Simulation summary

At the DFT-PBEsol level, tetragonal dimanganese antimonide (biaxial ε∥ = -2.4%, (001) plane) shows a calculated band gap of 0.00 eV.
According to GW (G0W0 from PBE), antifluorite K2Se (Fm-3m) has a calculated band gap of 3.94 eV.
According to HSE06@PBE, monoclinic ordered Ge₀.₇₅Sn₀.₂₅Se₀.₈₇₅Te₀.₁₂₅ (No. 6) has a calculated band gap of 0.51 eV.
At the r2SCAN+D3(BJ) level, a 2D sheet of ordered AsSbS₀.₅Te₂.₅ shows a calculated band gap of 0.40 eV.
According to HSE06@PBE, orthorhombic AlGaInSb₃ (No. 44) (+0.5% [001] uniaxial strain) has a calculated band gap of 0.88 eV.
At the LDA (VWN) level, hexagonal Co₃GdB₂ (No. 191) (-3% [0001] uniaxial strain) shows a calculated band gap of 0.00 eV.
At the HSE06@PBE level, orthorhombic tin dioxide (SnO₂) (No. 20) shows a calculated band gap of 3.83 eV. Measurements on SnO2 (rutile, P42/mnm) find a band gap of 3.7 eV (0 K).
At the DFT-PBE level, hP12-tungsten diboride (biaxial ε∥ = -1%, (10-10) plane) shows a calculated band gap of 0.00 eV. In experiments on unstrained WB2 (P63/mmc), the band gap is 0 eV (metallic, no gap).
According to DFT (r2SCAN), rock-salt lead selenide (No. 225) has a calculated band gap of 0.67 eV. In the lab, it shows a band gap of 0.27 eV (cubic, 300 K).
At the hybrid DFT (HSE06) level, rhombohedral SnPbLa₂O₆ (No. 148) ((0001) in-plane biaxial strain of +2%, no out-of-plane cell relaxation) shows a calculated band gap of 3.47 eV.
According to RPBE, cubic NiReSb (No. 216) has a calculated band gap of 0.00 eV.
According to r2SCAN+rVV10, trigonal Ti₂ZrPb₃O₉ (No. 164) has a calculated band gap of 2.44 eV.
At the DFT-PBE level, rhombohedral InNaSe₂ (No. 166) (in the NaVSe₂ lattice) shows a calculated band gap of 0.84 eV.
At the DFT-PBEsol level, tetragonal NiPdFe₆ (No. 123) (biaxial ε∥ = -1.5%, (001) plane) shows a calculated band gap of 0.00 eV.
According to B3PW91, 1T-hafnium diselenide has a calculated band gap of 1.41 eV. In the lab, it shows a band gap of 1.13 eV.
At the optB88-vdW level, litharge (lead(II) oxide) shows a calculated band gap of 1.59 eV. As measured, it has a band gap of 1.9 eV (litharge (α, tetragonal)).
According to DFT-PBEsol, orthorhombic ordered ReSe₁.₅Te₀.₅ (No. 31) has a calculated band gap of 0.00 eV.
According to HSE06@PBE, In2Si2O7 (C2/m) (+2% biaxial strain in the (001) plane) has a calculated band gap of 4.51 eV.
According to DFT (r2SCAN), cubic RuNi₇ (No. 225) has a calculated band gap of 0.00 eV.
According to r2SCANh, triclinic MnCuO₂ (No. 2) has a calculated band gap of 1.70 eV.
At the HSE06@PBE level, tetragonal ordered Ba₀.₅Sr₀.₅ZrO₃ (No. 123) shows a calculated band gap of 5.05 eV.
According to HSE06@PBE, monoclinic ordered SbP₀.₅As₁.₅Ga (No. 6) has a calculated band gap of 1.20 eV.
At the HSE06@PBE level, SnSi7C8 (P3m1) (+3% uniaxial strain along [11-20]) shows a calculated band gap of 1.25 eV.
At the HSE06@PBE level, monoclinic MgSnGe₂N₄ (No. 8) shows a calculated band gap of 1.64 eV.